How well do first-principles methods describe NaLiB2N2H10 (P-1)?

Volume: calculated: r2SCAN+rVV10 8.27 Å³/atom; r²SCAN 8.71 Å³/atom | expt.: 9.06 Å³/atom (296 K, diffraction)